{"formula": "hcp Sc", "expt.": "a = 3.308, c = 5.265 Å (hcp, 293 K)", "xc": "B3LYP", "lattice constant a [Å]": 3.298, "lattice constant c [Å]": 5.332}
{"formula": "AlB2-type TaB2", "expt.": "a = 3.098, c = 3.227 Å", "xc": "RPBE", "lattice constant a [Å]": 3.115, "lattice constant c [Å]": 3.340}
{"formula": "P-phase NaNbO3", "sg": "Pbcm", "expt.": "a = 3.915 Å (perovskite, on the paper's own axes)", "xc": "B3LYP", "lattice constant a [Å]": 5.544, "lattice constant b [Å]": 5.630, "lattice constant c [Å]": 15.535}
{"formula": "K2SO4", "sg": "Pnma", "expt.": "a = 7.429, b = 5.73, c = 10.01 Å (100 K, diffraction, on the paper's own axes)", "xc": "PBE0", "lattice constant a [Å]": 7.519, "lattice constant b [Å]": 5.821, "lattice constant c [Å]": 10.165}
{"formula": "thio-LISICON Li4GeS4", "expt.": "a = 14.034, b = 7.755, c = 6.15 Å (diffraction, on the paper's own axes)", "xc": "vdW-DF2", "lattice constant a [Å]": 14.160, "lattice constant b [Å]": 7.862, "lattice constant c [Å]": 6.360}
{"formula": "1T-ZrSe2", "sg": "P-3m1", "expt.": "a = 3.76, c = 6.15 Å (C6, 298 K, Zr-rich Zr1+xSe2)", "xc": "PBEsol", "lattice constant a [Å]": 3.733, "lattice constant c [Å]": 6.136}
{"formula": "orthorhombic BeSiN2", "expt.": "a = 4.977, b = 5.747, c = 4.674 Å (diffraction, on the paper's own axes)", "xc": "BEEF-vdW", "lattice constant a [Å]": 4.998, "lattice constant b [Å]": 5.777, "lattice constant c [Å]": 4.703}
{"formula": "Zr2Ga", "sg": "I4/mcm", "expt.": "a = 6.712, c = 5.443 Å (CuAl2 type)", "xc": "HSE06+D3", "lattice constant a [Å]": 6.579, "lattice constant c [Å]": 5.351}
{"formula": "TeCl4", "sg": "C2/c", "xc": "HSEsol", "lattice constant a [Å]": 17.808, "lattice constant b [Å]": 10.667, "lattice constant c [Å]": 15.973, "cell angle β [degrees]": 116.28}
{"formula": "rock-salt LiCl", "sg": "Fm-3m", "expt.": "a = 5.13 Å (cF8)", "xc": "rVV10", "lattice constant a [Å]": 5.109}
{"formula": "gamma-CuBr", "expt.": "a = 5.692 Å (sphalerite, 300 K)", "xc": "PBE", "lattice constant a [Å]": 5.722}
{"formula": "LiZnP", "sg": "F-43m", "expt.": "a = 5.751 Å (powder, X-ray diffraction)", "xc": "revPBE", "lattice constant a [Å]": 5.800}
{"formula": "trirutile ZnSb2O6", "expt.": "a = 4.67, c = 9.24 Å (ordoñezite)", "xc": "AM05", "lattice constant a [Å]": 4.704, "lattice constant c [Å]": 9.326}
{"formula": "rutile PbO2", "expt.": "a = 4.93, c = 3.37 Å (rutile)", "xc": "MS2", "lattice constant a [Å]": 5.003, "lattice constant c [Å]": 3.403}
{"formula": "CsPbI2Br", "sg": "Pnma", "xc": "r²SCAN+D4", "lattice constant a [Å]": 8.994, "lattice constant b [Å]": 11.646, "lattice constant c [Å]": 8.636}
{"formula": "NaYbP2S6", "sg": "P-1", "xc": "PBEsol", "lattice constant a [Å]": 6.862, "lattice constant b [Å]": 7.074, "lattice constant c [Å]": 8.963, "cell angle α [degrees]": 87.51, "cell angle β [degrees]": 87.75, "cell angle γ [degrees]": 89.31}
{"formula": "GdFeO3-type BaZrS3", "expt.": "a = 7.06, b = 9.981, c = 7.025 Å (on the paper's own axes)", "xc": "HSE06", "lattice constant a [Å]": 7.119, "lattice constant b [Å]": 9.988, "lattice constant c [Å]": 7.006}
{"formula": "rutile ZnF2", "sg": "P42/mnm", "expt.": "a = 4.703, c = 3.134 Å (296 K)", "xc": "PBE", "lattice constant a [Å]": 4.804, "lattice constant c [Å]": 3.176}
{"formula": "rock-salt AgBr", "expt.": "a = 5.774 Å (fcc)", "xc": "HSE06", "lattice constant a [Å]": 5.838}
{"formula": "C11b MoSi2", "expt.": "a = 3.2, c = 7.88 Å (tetragonal)", "xc": "PBE+D3", "lattice constant a [Å]": 3.179, "lattice constant c [Å]": 7.795}
{"formula": "cubic perovskite CaTiO3", "expt.": "a = 3.897 Å (cubic perovskite)", "xc": "r²SCANh", "lattice constant a [Å]": 3.842}
{"formula": "hexagonal Laves phase HfAl2", "expt.": "a = 5.23, c = 8.651 Å (Zn2Mg type)", "xc": "r2SCAN", "lattice constant a [Å]": 5.226, "lattice constant c [Å]": 8.641}
{"formula": "seligmannite (PbCuAsS3)", "expt.": "a = 7.634, b = 8.076, c = 8.737 Å (diffraction, on the paper's own axes)", "xc": "HSE06", "lattice constant a [Å]": 7.641, "lattice constant b [Å]": 8.186, "lattice constant c [Å]": 9.028}
{"formula": "PbVO2(SeO3)F", "sg": "Pbca", "expt.": "a = 8.147, b = 13.026, c = 9.812 Å (293 K, diffraction, on the paper's own axes)", "xc": "r²SCAN+rVV10", "lattice constant a [Å]": 8.086, "lattice constant b [Å]": 12.870, "lattice constant c [Å]": 9.758}